{"compound": "Cu3As", "space_group": "No. 182", "method": "r²SCAN", "remark": "without LO-TO splitting", "highest zone-center phonon [cm-1]": 244}
{"compound": "LaGeS", "space_group": "No. 129", "method": "optB88-vdW", "volume [Å³/atom]": 24.5}
{"compound": "Sn3NO4F3", "space_group": "No. 146", "system": "pressurized to 5 GPa", "method": "HSE06", "lattice constant a [Å]": 10.71, "lattice constant c [Å]": 4.984, "density [g/cm³]": 4.938, "mean distance to the nearest neighbour [Å]": 1.766, "shortest distance from O to its first shell of neighbours [Å]": 1.239, "longest distance from O to its first shell of neighbours [Å]": 2.098}
{"compound": "chalcopyrite CuBSe2", "space_group": "No. 122", "system": "-3% strain applied along the [110] axis", "method": "r²SCAN", "mean transverse strain [%]": 0.784}
{"compound": "RuO4", "space_group": "No. 15", "method": "rev-vdW-DF2", "calculated smallest direct gap [eV]": 2.340}
{"compound": "Cs2HfBr5I", "space_group": "I4mm", "system": "+2% uniaxial strain along [110]", "method": "HSE06", "calculated smallest direct gap [eV]": 3.793}
{"compound": "zinc-blende ZnS", "system": "+2% axial strain along [001] at fixed cross-section", "method": "r²SCAN", "lowest optical phonon at the zone centre (negative if imaginary) [cm⁻¹]": 262.8, "mean electronic relative permittivity": 5.433, "long-wavelength refractive index (mean over directions)": 2.331, "birefringence (extraordinary less ordinary index)": 0.016, "experiment": "unstrained ZnS (F-43m): electronic permittivity 5.13; unstrained ZnS (wurtzite, P63mc): size of the birefringence 0.02; unstrained ZnS (zincblende, F-43m): refractive index 2.37 (average index)"}
{"compound": "LiHfNO", "space_group": "No. 59", "method": "PBEsol", "static dielectric constant": 30.7}